rhodium aluminide (P4/mmm) by PBEsol -> density of states within about 0.4 eV of the Fermi level 0.353 states/eV per atom, shear modulus (Hill average) 100.1 GPa, Young's modulus (Hill average) 259.6 GPa, highest zone-centre vibration of the computed cell 341.3 cm⁻¹, Poisson's ratio (Hill average) 0.297, longitudinal speed of sound in a polycrystal 6.495 km/s
Au4Si (I-42m), -1.5% uniaxial strain along [110] by r2SCAN -> lowest optical phonon at the zone centre (negative if imaginary) 30.09 cm⁻¹
InB₄NAs₄ (R3m) by SG4 -> formation energy -0.03 eV/atom
Mg₂SiGeSe₆ (R3) by PBEsol -> formation energy -0.58 eV/atom
Li₂BaSrAs₂ (P3̄m1) by PBE0 -> theoretical band gap 2.21 eV
Ag₂ZnTiTe₄ (I4̄) by PBEsol+DMFT -> largest lasting moment of a d shell in the paramagnet 0.000 μB, largest instantaneous moment of a d shell 1.549 μB
BaCa₂Br₆ (P3̄1m) by PET-OMat-S (machine-learned potential) -> bulk modulus 19 GPa
BaRhCoP₂ (I4̄m2), lattice fixed to that of BaRhCoAs₂ by PBEsol -> net magnetic moment 0.13 μB/atom
Eu₂BiSb₂ (Immm) by HSE06 -> formation energy -0.89 eV/atom
wurtzite zinc telluride (P6₃mc), ε_[0001] = +1.5%, uniaxial by bond-order (force field) -> energy relative to the unstrained cell 1.359 meV/atom, uniaxial stress, positive in tension 1.048 GPa
AgAl (I4₁/amd) by rVV10 -> density of states within about 0.2 eV of the Fermi level 0.365 states/eV per atom
RuCuAl (P4/nmm) by LAK -> density of states within about 0.2 eV of the Fermi level 0.649 states/eV per atom
L12 TiRh₃, ε_[111] = +1.5%, uniaxial by PET-MAD-S 1.6 (machine-learned potential) (remark: without LO-TO splitting) -> highest zone-center phonon frequency 226 cm-1
RhSb (P2₁3) by r2SCAN -> volume 18.6 Å³/atom; vs experiment: RhSb (Pnma): volume = 18.26 Å³/atom (diffraction)
RaIn₂Br₆ (R3) by B1WC -> theoretical band gap 3.51 eV
Sr2PdIn3 (Cm) by PBEsol -> density of states within about 0.2 eV of the Fermi level 0.394 states/eV per atom, shear modulus (Hill average) 21.97 GPa, Young's modulus (Hill average) 57.14 GPa, Drude plasma energy (mean over directions) 3.264 eV, resistivity times mean free path, ρλ (mean over directions) 27.68 10⁻¹⁶ Ω m², Poisson's ratio (Hill average) 0.300
ZnHgC₄N₄Se₃S (P1) by r2SCAN -> density 3.461 g/cm³, mean distance to the nearest neighbour 1.494 Å, lattice constant a 4.841 Å, lattice constant b 8.291 Å, lattice constant c 8.309 Å, mean distance from the Zn site to its 4 nearest neighbours 1.944 Å
MnGaO₃ (P6₃/mmc), lattice fixed to that of NiGaO₃ by HSE06 (remark: doubtful: the run may have ended in a false, metastable or unconverged electronic or spin state; without LO-TO splitting) -> highest zone-center phonon frequency 1481 cm-1
AgSiAs (R3m) by DD-r²SCANH -> theoretical smallest direct gap 1.855 eV
CuAlSnSe₄ (I4̄), (001) biaxial strain, ε = +2% by PET-OMAD-S (machine-learned potential) -> volume 24.7 Å³/atom
Zr₄PtGa (I422) by r²SCAN+SOC -> volume 20.2 Å³/atom
Zn3Ga2 (P-3m1) by PBEsol -> density of states within about 0.2 eV of the Fermi level 0.318 states/eV per atom
fluorite-type LuH2 (Fm-3m) by r2SCAN -> lattice constant a 4.992 Å, density 9.447 g/cm³, mean distance to the nearest neighbour 2.162 Å, mean distance from Lu to its 8 nearest neighbours 2.162 Å; vs experiment: a = 5.033 Å (cubic fluorite-type, powder), density = 9.22 g/cm³ (fluorite)
α-CO (P213), at 1.5 GPa by RS-DDH -> theoretical smallest direct gap 11.06 eV
Sc2SbTe (R-3m) by PBEsol -> phonon-limited resistivity at 300 K 23.7 μΩ cm
Ta₂V₃Ni (R3̄m) by MACE-MPA-0 (machine-learned potential) -> shear modulus (Hill average) 77.81 GPa, Young's modulus (Hill average) 206.0 GPa, elastic constant C11 294.5 GPa, elastic constant C12 144.2 GPa, elastic constant C13 138.7 GPa, elastic constant C33 322.2 GPa
PtPd₂In₃ (P4/mmm) by PET-MAD-S 1.6 (machine-learned potential) (remark: without LO-TO splitting) -> highest zone-center phonon frequency 160 cm-1
Hf2N2S (I4/mmm) by SG4 (remark: without LO-TO splitting) -> highest zone-center phonon frequency 666 cm-1
GaAl₂P₂Sb (I4̄m2), (001) biaxial strain, ε = +2% by r2SCAN -> lattice constant a 4.107 Å, lattice constant c 16.82 Å, density 3.599 g/cm³, mean distance to the nearest neighbour 2.455 Å, shortest distance from P to its first shell of neighbours 2.421 Å, longest distance from P to its first shell of neighbours 2.430 Å
HfSn₃S₆Se₂ (R3̄m) by BLYP -> theoretical band gap 0.49 eV
Cd₂PtAg (P4/mmm) by r2SCAN (remark: doubtful) -> mean Fermi velocity 9.187 10⁵ m/s
ZrSn₂GeO₈ (I4̄) by HSE06 (remark: without LO-TO splitting) -> highest zone-center phonon frequency 768 cm-1